Simulation summary

rhombohedral Sb$_2$MnFeO$_6$ in R3; DFT-PBEsol (remark: not the ground state); density: 6.286 g/cm³; mean distance to the nearest neighbour: 1.970 Å; lattice constant a: 5.481 Å; lattice constant c: 13.72 Å; mean distance from Sb to its 6 nearest neighbours: 2.360 Å
triclinic In$_{10}$SbP$_3$As$_6$ in P1; DFT-PBEsol; density: 5.383 g/cm³; mean distance to the nearest neighbour: 2.597 Å; lattice constant a: 6.087 Å; lattice constant b: 9.581 Å; lattice constant c: 9.585 Å; mean distance from P to its 4 nearest neighbours: 2.565 Å
Si2GeO6 in C222; DFT (LDA); density: 2.879 g/cm³; mean distance to the nearest neighbour: 1.621 Å; lattice constant a: 5.111 Å; lattice constant b: 8.984 Å; lattice constant c: 5.647 Å; mean distance from Si to its 4 nearest neighbours: 1.609 Å
orthorhombic SnCN$_2$H$_5$Br$_3$ in Amm2; DFT (LDA); density: 3.429 g/cm³; mean distance to the nearest neighbour: 1.607 Å; lattice constant a: 5.959 Å; lattice constant b: 7.862 Å; lattice constant c: 8.342 Å; mean distance from Br to its 5 nearest neighbours: 2.835 Å
monoclinic Bi$_4$Sb$_4$Se$_3$S$_3$Te$_6$ in Pm; PBE+D3(BJ); density: 6.924 g/cm³; mean distance to the nearest neighbour: 2.935 Å; lattice constant a: 7.220 Å; lattice constant b: 4.170 Å; lattice constant c: 19.44 Å; β of the conventional cell: 97.11 °
monoclinic Mg$_3$HgGe$_2$Se$_8$ in C2; DFT-PBE; density: 4.571 g/cm³; mean distance to the nearest neighbour: 2.473 Å; lattice constant a: 8.155 Å; lattice constant b: 11.47 Å; lattice constant c: 8.159 Å; β of the conventional cell: 90.03 °
HgIrO3 in Cmcm; DFT-PBE; density: 10.86 g/cm³; mean distance to the nearest neighbour: 2.103 Å; lattice constant a: 3.075 Å; lattice constant b: 11.91 Å; lattice constant c: 7.362 Å; mean distance from Hg to its 8 nearest neighbours: 2.769 Å
cubic ordered Si$_{0.25}$Ge$_{0.75}$C in P$\bar{4}$3m; DFT-PBEsol; density: 5.316 g/cm³; mean distance to the nearest neighbour: 1.928 Å; lattice constant a: 4.512 Å; mean distance from Si to its 4 nearest neighbours: 1.901 Å; mean distance from Ge to its 4 nearest neighbours: 1.972 Å
tetragonal CaSnO$_3$ in I4/mcm; DFT-PBE; density: 5.314 g/cm³; mean distance to the nearest neighbour: 2.143 Å; lattice constant a: 5.618 Å; lattice constant c: 8.191 Å; mean distance from Sn to its 6 nearest neighbours: 2.063 Å; vs observed: CaSnO3 (perovskite type, Pnma): density 5.572 g/cm³ (X-ray cell volume)
indium gallium aluminum oxide InGaAl2O6 in R3, rhombohedral; DFT-PBEsol; density: 5.378 g/cm³; mean distance to the nearest neighbour: 1.911 Å; lattice constant a: 5.114 Å; lattice constant c: 13.68 Å; mean distance from Ga to its 3 nearest neighbours: 1.899 Å; mean distance from In to its 3 nearest neighbours: 2.149 Å
rhombohedral YLuS$_3$ in R32; DFT-r2SCAN; density: 4.865 g/cm³; mean distance to the nearest neighbour: 2.680 Å; lattice constant a: 6.810 Å; lattice constant c: 18.36 Å; mean distance from S to its 4 nearest neighbours: 2.719 Å
tetragonal ordered InSe$_{0.5}$S$_{0.5}$ in P4/mmm; DFT-r2SCAN; density: 5.921 g/cm³; mean distance to the nearest neighbour: 2.856 Å; mean distance from Se to its 6 nearest neighbours: 2.880 Å; mean distance from S to its 6 nearest neighbours: 2.880 Å
orthorhombic Zr$_2$TaTiSi$_8$ in C222; DFT-PBEsol; density: 5.823 g/cm³; mean distance to the nearest neighbour: 2.587 Å; lattice constant a: 8.416 Å; lattice constant b: 8.738 Å; lattice constant c: 4.932 Å; mean distance from Ti to its 10 nearest neighbours: 2.738 Å
hexagonal Y$_8$Bi$_3$SbS$_6$ in P$\bar{6}$m2; DFT-PBEsol; density: 5.650 g/cm³; mean distance to the nearest neighbour: 2.797 Å; lattice constant a: 8.370 Å; lattice constant c: 8.005 Å; mean distance from Sb to its 6 nearest neighbours: 3.174 Å; mean distance from Bi to its 6 nearest neighbours: 3.125 Å
trigonal Cs$_3$Sb$_2$Br$_9$ in P$\bar{3}$m1; DFT-PBEsol; density: 4.396 g/cm³; mean distance to the nearest neighbour: 2.981 Å; lattice constant a: 7.843 Å; lattice constant c: 9.652 Å; mean distance from Sb to its 6 nearest neighbours: 2.785 Å; vs observed: a = 7.902, c = 9.712 Å (layered vacancy-ordered perovskite, 300 K, powder XRD)
In4Al2As5N in Cm; DFT-PBE; density: 5.048 g/cm³; mean distance to the nearest neighbour: 2.395 Å; lattice constant a: 21.49 Å; lattice constant b: 4.148 Å; lattice constant c: 6.654 Å; β of the conventional cell: 90.36 °
monoclinic HfZrTi$_2$O$_8$ in Pm; DFT-PBE; density: 6.149 g/cm³; mean distance to the nearest neighbour: 1.981 Å; lattice constant a: 5.355 Å; lattice constant b: 3.442 Å; lattice constant c: 7.427 Å; β of the conventional cell: 103.3 °
MgCd2C3N6 in C2/m; DFT-PBEsol; density: 4.149 g/cm³; mean distance to the nearest neighbour: 1.502 Å; lattice constant a: 5.957 Å; lattice constant b: 10.31 Å; lattice constant c: 5.195 Å; β of the conventional cell: 112.2 °
triclinic GeSiS$_3$O in P1; DFT-r2SCAN; density: 2.750 g/cm³; mean distance to the nearest neighbour: 1.908 Å; lattice constant a: 5.293 Å; lattice constant b: 5.663 Å; lattice constant c: 5.698 Å; mean distance from O to its 2 nearest neighbours: 1.713 Å
rhombohedral NaLiPNbS$_6$ in R3; DFT-PBE; density: 2.353 g/cm³; mean distance to the nearest neighbour: 2.210 Å; lattice constant a: 6.423 Å; lattice constant c: 20.51 Å; mean distance from Li to its 3 nearest neighbours: 2.441 Å; mean distance from Na to its 3 nearest neighbours: 2.762 Å
tetragonal ordered Rb$_{0.5}$Na$_{0.5}$H in P4/mmm; DFT-PBE; density: 2.119 g/cm³; mean distance to the nearest neighbour: 2.784 Å; mean distance from Na to its 6 nearest neighbours: 2.787 Å; mean distance from Rb to its 6 nearest neighbours: 2.787 Å
PtPdNi2Si3Ge in Pm; DFT-PBEsol; density: 8.776 g/cm³; mean distance to the nearest neighbour: 2.331 Å; lattice constant a: 5.366 Å; lattice constant b: 3.469 Å; lattice constant c: 5.852 Å; β of the conventional cell: 90.27 °
tetragonal ordered Si$_{0.75}$Ge$_{0.25}$O$_2$ in P$\bar{4}$m2; DFT-PBE; density: 2.163 g/cm³; mean distance to the nearest neighbour: 1.625 Å; lattice constant a: 5.359 Å; lattice constant c: 7.617 Å; mean distance from Si to its 4 nearest neighbours: 1.618 Å; mean distance from Ge to its 4 nearest neighbours: 1.722 Å
MgSn2Zn9O12 in P31m; DFT-PBEsol; density: 5.629 g/cm³; mean distance to the nearest neighbour: 1.997 Å; lattice constant a: 5.688 Å; lattice constant c: 10.97 Å; mean distance from Mg to its 4 nearest neighbours: 2.024 Å; mean distance from Sn to its 4 nearest neighbours: 2.270 Å